Simulation summary

Na3CoF7 [Cm] by r²SCAN+U -> volume 12.7 Å^3/atom
Nd(S2O7)(HSO4) [P21/c] by r2SCAN -> volume 13.7 Å^3/atom
Y3NiSn3 [C2/m] by r2SCAN -> volume 24.5 Å^3/atom
monoclinic Al₃Ag₇ [C2/m] by r2SCAN -> volume 16.5 Å^3/atom
LiMoP2O7 [P21] by r²SCAN+U -> volume 12.6 Å^3/atom; vs lab value: volume = 12.40 Å³/atom (diffraction)
hexagonal ZnTi₄PN₂ [P6̄m2] by r2SCAN -> volume 12.6 Å^3/atom
triclinic C₁₀H₁₈Cl₄CuN₄ [P1̄] by r²SCAN+rVV10 -> volume 10.6 Å^3/atom
Ta2VPtN [P4/mmm] by r2SCAN -> volume 14.0 Å^3/atom
monoclinic NbTi₂ScN₄ [P2/m] by r2SCAN -> volume 10.2 Å^3/atom
orthorhombic Ta₃GeC [Cmcm] by r2SCAN -> volume 14.5 Å^3/atom
Y3SnSe6 [Cmc21] by r²SCAN+rVV10 -> volume 26.5 Å^3/atom
cubic Cs₆O₅AsBr [F4̄3m] by r²SCAN+rVV10 -> volume 29.9 Å^3/atom
tetragonal Au₃Ag [I4/mmm] by r2SCAN -> volume 17.5 Å^3/atom
monoclinic EuLiSiO₄ [P2₁/c] by r2SCAN -> volume 12.4 Å^3/atom
orthorhombic PbAgRb₂Br₅ [Cmc2₁] by r²SCAN+rVV10 -> volume 33.3 Å^3/atom
monoclinic Zn₆Cu₃Pt [P2₁/m] by r2SCAN -> volume 13.2 Å^3/atom